lithium zirconium nitride (Li31Zr16N31) (P3m1, trigonal) by r2SCAN -> K_0 138 GPa
V2O4B (Pnma, orthorhombic) by r2SCAN -> K_0 172 GPa
HgAgLiGeSe4 (I-4, tetragonal) by r2SCAN+rVV10 -> K_0 45 GPa
MnSrSeO6 (P312, trigonal) by r2SCAN+U -> K_0 118 GPa
titanium nitride (Ti7N9) (P4/mmm, tetragonal) by r2SCAN -> K_0 235 GPa
SnBa2B6S12 (R-3, rhombohedral) by r2SCAN -> K_0 27 GPa
Ca3TeSe2 (P-3m1, trigonal) by r2SCAN+rVV10 -> K_0 49 GPa
barium dihydride (Fm-3m, cubic) by r2SCAN -> K_0 29 GPa
Ti2Ge2SbTe (P4/nmm) by r2SCAN -> K_0 52 GPa
radium zirconium tantalum oxide (Ra2ZrTaO6) (P63/mmc, hexagonal) by r2SCAN -> K_0 151 GPa
Ca3NiMnO6 (R-3c) by r2SCAN+U -> K_0 134 GPa
intermetallic Ni3Ga3Al (I41/acd, tetragonal) by r2SCAN -> K_0 156 GPa
Cs3Ta2As4O12Cl (R-3m) by r2SCAN -> K_0 33 GPa
ZnHgSeS (R3m, rhombohedral) by r2SCAN+rVV10 -> K_0 65 GPa
intermetallic RuPt4 (P4/nmm, tetragonal) by r2SCAN -> K_0 284 GPa
copper(I) perrhenate (P3121, trigonal) by r2SCAN -> K_0 8 GPa; vs expt.: CuReO4 (I41cd): bulk modulus 26 GPa (295 K, synchrotron X-ray diffraction in a diamond anvil cell with helium)